## SnSi3 (Cmcm, No. 63), biaxial ε∥ = -3%, (001) plane
LDA results
volume per atom: 21.7 Å3/atom

## beta-V2O5
r2SCAN+D3(BJ) results
volume per atom: 11.2 Å3/atom
lab value: V2O5 (Pmmn): volume = 12.80 Å³/atom (292 K, diffraction)